Q: What does hybrid DFT (HSE06) give for rhombohedral S$_2$W [R$\bar{3}$m, No. 166]?
A: The electronic density of states near the Fermi level (within about 0.2 eV) is 0.219 states/eV per atom and the average Fermi velocity is 7.353 10⁵ m/s.

Q: What does HSE06+BSE give for monoclinic ClMgO [C2/m, No. 12]?
A: The E$_b$^exc of the direct-exciton ground state is 2.989 eV.

Q: What does DFT (PBEsol) give for triclinic AgLiMgSe$_3$SiTe [P1, No. 1]?
A: The formation enthalpy is -0.63 eV/atom.

Q: What does PET-OMat-S (machine-learned potential) give for monoclinic BrClH$_2$K$_4$ [P2/m, No. 10] (ε$_{biax}$ = +3% in the (001) plane, all other strains zero) (remark: without LO-TO splitting)?
A: The maximum zone-center phonon frequency (no LO-TO splitting) is 533 1/cm.

As measured, Fe (Im-3m) has a volume of 11.64 Å³/atom (10 K, diffraction).
Q: What does DFT (r2SCAN) give for A15 Fe?
A: The atomic volume is 12.0 A^3/atom.

Q: What does hybrid DFT (HSE06) give for MgCdCuInSe4 [Cm]?
A: The CBM effective mass is 0.13 m₀.

Task: estimate the DFT (PBEsol) result for Sc2Ag3 [I4/mmm].
Answer: formation enthalpy -0.30 eV/atom

Q: What does DFT (r2SCAN) give for LaCu2Ga3 [P6/mmm] (-1.6% biaxial strain in the (10-10) plane)?
A: The unit-cell parameter c is 4.037 angstrom, the theoretical density is 7.744 g cm⁻³, the mean NN distance is 2.638 angstrom, the shortest center-to-vertex distance in the Cu coordination polyhedron is 2.533 angstrom, the first-shell Cu bond distance (max.) is 2.585 angstrom and the strain perpendicular to the (10$\bar{1}$0) plane is 1.540 %.

Task: estimate the DFT (PBEsol) result for MgHgTeSe [Pmm2].
Answer: atomic volume 30.6 A^3/atom

Q: What does HSE06+D3(BJ) give for 3R-NbS$_2$ (applied [11$\bar{2}$0]–[1$\bar{1}$00] shear of +2.25%)?
A: The electronic density of states near the Fermi level (within about 0.2 eV) is 0.697 states/eV per atom, the average Fermi velocity is 2.998 10⁵ m/s, the ΔE vs. the undeformed cell is 1.942 meV/atom and the σ$_{shear}$ is 1.565 GPa.

Task: estimate the vdW-DF-C09 result for tetragonal AgBaGe$_3$ [I4mm, No. 107].
Answer: electronic density of states near the Fermi level (within about 0.2 eV) 0.227 states/eV per atom

Q: What does DFT (PBEsol) give for rhombohedral Al$_4$Pt$_2$Ru [R$\bar{3}$m, No. 166] (-2% strain applied along the [0001] axis)?
A: The electronic density of states near the Fermi level (within about 0.2 eV) is 0.279 states/eV per atom, the ΔE vs. the undeformed cell is 4.706 meV/atom and the uniaxial stress (+ tensile, − compressive) is -5.108 GPa.

Task: estimate the OFR2 result for hexagonal BPTi$_2$ [P6$_3$/mmc, No. 194].
Answer: electronic density of states near the Fermi level (within about 0.2 eV) 0.309 states/eV per atom

Q: What does hybrid DFT (HSE06) give for Hf3SiO8 [P-43m]?
A: The calculated bandgap is 6.05 eV.

Task: estimate the DFT (PBEsol) result for Cs2LiSb [F-43m].
Answer: theoretical density 4.496 g cm⁻³, mean NN distance 3.617 angstrom, unit-cell parameter a 8.353 angstrom and ⟨d$_{NN}$⟩ (Cs site, 8-fold coordination) 3.617 angstrom

Q: What does DFT (PBEsol) give for Zr4SeS [C2/m]?
A: The electronic density of states near the Fermi level (within about 0.4 eV) is 0.616 states/eV per atom, the G$_H$ is 59.87 GPa, the E$_{Hill}$ is 154.3 GPa, the ω$_{max}$(Γ) of the simulation cell is 298.6 1/cm, the alloy formation enthalpy from the P63/mmc parent compounds Zr$_2$S and Zr$_2$Se is 11.37 meV/atom and the polycrystalline Poisson's ratio ν (Hill average) is 0.288.

Q: What does MACE-MPA-0+D3(BJ) (machine-learned potential) give for monoclinic AlInS$_6$Si$_2$ [Cm, No. 8] (+1.2% strain applied along the [100] axis)?
A: The atomic volume is 21.1 A^3/atom.

Task: estimate the RPA@r2SCAN result for cubic FeMnSnV [F$\bar{4}$3m, No. 216].
Answer: formation enthalpy -0.09 eV/atom

Task: estimate the DFT (LDA) result for CdI2-type Te$_2$Zr (+1% strain applied along the [11$\bar{2}$0] axis).
Answer: lowest optical phonon frequency at Γ (imaginary shown as negative) 103.8 1/cm

Task: estimate the MN15 result for LaAuSe2 [Pnnm] (-4.5% biaxial strain in the (010) plane).
Answer: calculated minimum direct band gap 3.467 eV

Task: estimate the r2SCAN+D3(BJ) result for trigonal O$_6$PdPtSr$_2$ [P312, No. 149].
Answer: formation enthalpy -1.68 eV/atom

Q: What does DFT (PBEsol) give for AgAlSeTe [I212121] (remark: without LO-TO splitting)?
A: The maximum zone-center phonon frequency (no LO-TO splitting) is 339 1/cm.

Q: What does DFT (r2SCAN) give for orthorhombic CuRh$_2$Y$_2$ [Immm, No. 71]?
A: The Θ$_D$ (elastic) is 264.6 K.

Task: estimate the MACE-MPA-0 (machine-learned potential) result for tetragonal Hf$_3$N$_4$Ti [P4/mmm, No. 123].
Answer: atomic volume 11.2 A^3/atom